1. hexagonal Re4Os3B3 (space group P63mc): r2SCAN atomic volume 12 Å^3/atom
2. rhombohedral Ba3Ge2O4Te3 (space group R3m): r²SCAN+rVV10 atomic volume 26 Å^3/atom
3. hexagonal LuCuS2 (space group P63mc): r2SCAN atomic volume 19 Å^3/atom; vs measured: LuCuS2 (Pnma): volume 20.06 Å³/atom (diffraction)
4. rhombohedral Cu3CrF12 (space group R-3c): r²SCAN+U atomic volume 11 Å^3/atom
5. MnPt2Be (space group I4/mmm): r2SCAN atomic volume 13 Å^3/atom
6. tetragonal K3Rh8Sb8 (space group I4/mmm): r²SCAN+rVV10 atomic volume 26 Å^3/atom
7. rhombohedral CaEu2H5Br (space group R3m): r2SCAN atomic volume 16 Å^3/atom
8. cubic UNiSn (space group F-43m): PBE atomic volume 22 Å^3/atom; vs measured: volume 21.68 Å³/atom (diffraction)
9. ScRh2Sn2 (space group P-3m1): r2SCAN atomic volume 19 Å^3/atom
10. monoclinic RbAlC (space group C2/m): r²SCAN+rVV10 atomic volume 23 Å^3/atom
11. Ir2TeI4 (space group P-1): r²SCAN+D4 atomic volume 31 Å^3/atom
12. hexagonal ScMn6AlGe5 (space group P-6m2): r2SCAN atomic volume 14 Å^3/atom